DFT results

C15 TaV2 (Fd-3m) by PBEsol => theoretical density 10.65 g/cm³, average distance from each atom to its closest neighbor 2.642 Å, lattice constant a 7.065 Å, mean distance between the tantalum site and the 16 closest atoms 2.962 Å; vs experiment: a = 7.16 Å (diffraction)
Heusler VFe2Al, -3% [001] uniaxial strain by PBEsol => theoretical density 7.135 g/cm³, average distance from each atom to its closest neighbor 2.430 Å, minimum distance from Al to its nearest neighbors 2.430 Å, longest Al bond length in the first coordination shell 2.430 Å, avg. transverse strain ε_T 0.726 %
tetragonal Sr2TiNbO6 (P4/mmm, #123) by r2SCAN => theoretical density 5.425 g/cm³, average distance from each atom to its closest neighbor 2.135 Å, lattice constant a 3.982 Å, c 7.954 Å, mean distance between the titanium site and the 6 closest atoms 1.986 Å
wurtzite indium phosphide by r2SCAN => theoretical density 4.706 g/cm³, average distance from each atom to its closest neighbor 2.555 Å, lattice constant a 4.167 Å, c 6.842 Å, mean distance between the phosphorus site and the 4 closest atoms 2.556 Å; vs experiment: InP (P63mc): a = 4.142, c = 6.801 Å (nanostructure, X-ray diffraction); InP (cubic, F-43m): density 4.81 g/cm³ (300 K)
orthorhombic VWO5 (Pmma, #51) by PBE => theoretical density 6.585 g/cm³, average distance from each atom to its closest neighbor 1.893 Å, lattice constant a 6.903 Å, b-axis lattice constant 3.745 Å, c 6.141 Å, mean distance between the vanadium site and the 6 closest atoms 1.927 Å
rock-salt zirconium nitride (Fm-3m, #225) by PBEsol => theoretical density 7.450 g/cm³, lattice constant a 4.544 Å; vs experiment: density 7.349 g/cm³ (NaCl type, X-ray density), a = 4.577 Å (fcc)
tetragonal HoPtBi (P4_2/mmc, #131) by PBEsol => theoretical density 12.36 g/cm³, average distance from each atom to its closest neighbor 2.921 Å
rhombohedral CdZnS2 (R-3m, #166) by PBEsol => theoretical density 5.694 g/cm³, average distance from each atom to its closest neighbor 2.568 Å, lattice constant a 3.670 Å, c 18.14 Å, mean distance between the sulfur site and the 6 closest atoms 2.605 Å
tetragonal Ba122 (I4/mmm, #139) by PBE (remark: doubtful) => theoretical density 6.644 g/cm³, average distance from each atom to its closest neighbor 2.542 Å, lattice constant a 3.972 Å, c 12.64 Å, mean distance between the iron site and the 4 closest atoms 2.321 Å; vs experiment: a = 3.96, c = 12.99 Å (tetragonal, 298 K)
tetragonal Mn6InGeC2 (P4/mmm, #123) by PBE => theoretical density 7.800 g/cm³, average distance from each atom to its closest neighbor 2.080 Å, lattice constant a 3.841 Å, c 7.808 Å, mean distance between the indium site and the 12 closest atoms 2.818 Å
monoclinic ZrSSe (C2/m, #12) by PBE+D3(BJ) => theoretical density 4.835 g/cm³, average distance from each atom to its closest neighbor 2.589 Å, lattice constant a 13.34 Å, b-axis lattice constant 3.689 Å, c 6.375 Å, lattice angle β of the conventional cell 117.7 °
cubic perovskite SrNbO3 (Pm-3m, #221), -1.5% equibiaxial strain in (001) by PBE => theoretical density 5.806 g/cm³, average distance from each atom to its closest neighbor 2.173 Å, minimum distance from Sr to its nearest neighbors 2.825 Å, longest Sr bond length in the first coordination shell 2.860 Å, strain along the (001) plane normal 0.974 %
rock-salt indium nitride (Fm-3m, #225) by PBEsol => theoretical density 8.560 g/cm³, average distance from each atom to its closest neighbor 2.320 Å, lattice constant a 4.641 Å, d_min(In–any atom) 2.320 Å; vs experiment: InN (P63mc): density 6.89 g/cm³ (298 K, Archimedean displacement)
tetragonal LiAgIn2S4 (I-4, #82) by PBEsol => theoretical density 4.249 g/cm³, average distance from each atom to its closest neighbor 2.443 Å, lattice constant a 5.742 Å, c 11.21 Å, mean distance between the sulfur site and the 4 closest atoms 2.467 Å
berndtite (tin disulfide) (P-3m1, #164) by PBE+D3(BJ) => theoretical density 4.494 g/cm³, average distance from each atom to its closest neighbor 2.582 Å, lattice constant a 3.667 Å, c 5.800 Å, d_min(Sn–any atom) 2.582 Å; vs experiment: density 4.5 g/cm³ (288 to 298 K), a = 3.648, c = 5.899 Å (hexagonal)
monoclinic LuYTa2O8 (C2, #5) by PBE => theoretical density 8.440 g/cm³, average distance from each atom to its closest neighbor 1.969 Å, lattice constant a 7.005 Å, b-axis lattice constant 11.02 Å, c 5.079 Å, lattice angle β of the conventional cell 130.8 °
NaCl-type sodium hydride, -0.5% equibiaxial strain in (001) by PBEsol => theoretical density 1.457 g/cm³, average distance from each atom to its closest neighbor 2.385 Å, minimum distance from H to its nearest neighbors 2.385 Å, longest H bond length in the first coordination shell 2.404 Å, strain along the (001) plane normal 0.259 %; vs experiment: unstrained NaH (Fm-3m): density 1.39 g/cm³ (relative density)
rhombohedral MgSnAs2 (R3m, #160) by PBE+D3(BJ) => theoretical density 4.444 g/cm³, average distance from each atom to its closest neighbor 2.574 Å, lattice constant a 4.283 Å, c 20.67 Å, mean distance between the magnesium site and the 3 closest atoms 2.526 Å
4H-cadmium telluride by PBEsol => theoretical density 5.822 g/cm³, average distance from each atom to its closest neighbor 2.811 Å, lattice constant a 4.589 Å, c 15.01 Å, mean distance between the cadmium site and the 4 closest atoms 2.812 Å; vs experiment: CdTe (cubic, F-43m): density 5.85 g/cm³
hexagonal Sc6CoTe2 (P-62m, #189) by PBEsol => theoretical density 5.173 g/cm³, average distance from each atom to its closest neighbor 2.806 Å, lattice constant a 7.652 Å, c 3.697 Å, mean distance between the cobalt site and the 6 closest atoms 2.580 Å; vs experiment: a = 7.718 Å (polycrystal, 295 K, powder X-ray diffraction)
rhombohedral Pb2SSe (R-3m, #166) by PBE => theoretical density 7.661 g/cm³, average distance from each atom to its closest neighbor 3.035 Å, lattice constant a 4.318 Å, c 21.16 Å, d_min(Pb–any atom) 3.015 Å
monoclinic In3Cu5O4 (Pm, #6), 1.5 GPa by PBE => theoretical density 6.288 g/cm³, average distance from each atom to its closest neighbor 1.967 Å, minimum distance from Cu to its nearest neighbors 1.832 Å, longest Cu bond length in the first coordination shell 1.958 Å, ΔV/V_0 -8.850 %
trigonal Cd3S2Se (P-3m1, #164) by PBE+D3(BJ) => theoretical density 6.369 g/cm³, average distance from each atom to its closest neighbor 2.741 Å, lattice constant a 3.894 Å, c 9.536 Å, mean distance between the cadmium site and the 2 closest atoms 2.730 Å
orthorhombic AlGa2P3 (Imm2, #44) by PBEsol => theoretical density 3.550 g/cm³, average distance from each atom to its closest neighbor 2.357 Å, lattice constant a 3.853 Å, b-axis lattice constant 11.56 Å, c 5.448 Å, mean distance between the aluminum site and the 4 closest atoms 2.364 Å
hawleyite (cadmium sulfide) by r2SCAN => theoretical density 4.712 g/cm³, average distance from each atom to its closest neighbor 2.548 Å, lattice constant a 5.884 Å, d_min(Cd–any atom) 2.548 Å; vs experiment: density 4.826 g/cm³ (sphalerite), a = 5.838 Å (zincblende)
tetragonal Zr2N2O (I4/mmm, #139) by PBEsol => theoretical density 4.291 g/cm³, average distance from each atom to its closest neighbor 2.033 Å, lattice constant a 3.990 Å, c 11.01 Å, mean distance between the zirconium site and the 4 closest atoms 2.100 Å
cubic aluminum nitride (AlN) (Fm-3m, #225) by PBEsol => theoretical density 4.113 g/cm³, average distance from each atom to its closest neighbor 2.023 Å, lattice constant a 4.045 Å, d_min(Al–any atom) 2.023 Å; vs experiment: a = 4.045 Å (powder); AlN (P63mc): density 3.23 g/cm³ (typical polycrystalline ceramic)
hexagonal cobalt(II) selenide (CoSe) (P6_3/mmc, #194) by PBEsol => theoretical density 8.244 g/cm³, average distance from each atom to its closest neighbor 2.412 Å, lattice constant a 3.545 Å, c 5.104 Å, mean distance between the cobalt site and the 8 closest atoms 2.447 Å; vs experiment: density 7.647 g/cm³ (B8), a = 3.629, c = 5.301 Å (NiAs type)
monoclinic TiSi2O6 (C2, #5) by r2SCAN => theoretical density 2.574 g/cm³, average distance from each atom to its closest neighbor 1.640 Å, lattice constant a 9.331 Å, b-axis lattice constant 4.910 Å, c 5.636 Å, lattice angle β of the conventional cell 91.10 °
MgS (P63mc) by LDA => theoretical density 2.133 g/cm³, average distance from each atom to its closest neighbor 2.423 Å, lattice constant a 3.972 Å, c 12.85 Å, mean distance between the magnesium site and the 4 closest atoms 2.425 Å; vs experiment: MgS (cubic, Fm-3m): density 2.68 g/cm³ (theoretical density)
MnFeGa2 (P4/mmm) by PBEsol => theoretical density 8.309 g/cm³, average distance from each atom to its closest neighbor 2.581 Å, lattice constant a 2.651 Å, c 7.119 Å, mean distance between the iron site and the 8 closest atoms 2.578 Å
SnZnTe2 (P4mm) by rev-vdW-DF2 => theoretical density 5.934 g/cm³, average distance from each atom to its closest neighbor 2.839 Å, lattice constant a 5.456 Å, c 4.129 Å, mean distance between the tellurium site and the 2 closest atoms 2.731 Å